Simulation summary

Y2Co2I (P6_3/mmc, no. 194); r2SCAN+rVV10; volume: 23.3 Å³ per atom
Mg2GeS2Cl2 (P2_1/m, no. 11); r2SCAN; volume: 23.9 Å³ per atom
BiPO4 (Cm, no. 8); r2SCAN; volume: 13.4 Å³ per atom [observed: BiPO4 (P21/m): volume = 13.44 Å³/atom (diffraction)]
Na2SiTe3 (P-1, no. 2); r2SCAN+rVV10; volume: 30.8 Å³ per atom
TeSeO4 (P21); r2SCAN+rVV10; volume: 14.1 Å³ per atom [observed: TeSeO4 (P1): volume = 15.14 Å³/atom (diffraction)]
CsKTlAsS3 (P1, no. 1); r2SCAN+rVV10; volume: 30.1 Å³ per atom
Ti6IrSb (Pm-3); r2SCAN; volume: 16.5 Å³ per atom
HfMoAs4 (Cm); r2SCAN+rVV10; volume: 18.2 Å³ per atom
AgNbS2 (P63mc); r2SCAN+rVV10; volume: 18.0 Å³ per atom
KCu4P2 (R-3m, no. 166); r2SCAN; volume: 16.5 Å³ per atom
Nd3Si2C2 (Cmmm, no. 65); r2SCAN; volume: 21.1 Å³ per atom
CsBi3S5 (Pnma, no. 62); r2SCAN+rVV10; volume: 28.9 Å³ per atom [observed: volume = 28.82 Å³/atom (diffraction)]
CsCo2Sb2 (I4/mmm), no spin; r2SCAN; volume: 25.7 Å³ per atom
BeTiO3 (R3c); r2SCAN; volume: 9.1 Å³ per atom
TlInSe2 (P2/m); r2SCAN+rVV10; volume: 26.5 Å³ per atom [observed: TlInSe2 (I4/mcm): volume = 27.90 Å³/atom (diffraction)]
Th2RuZn (Amm2, no. 38); r2SCAN; volume: 23.8 Å³ per atom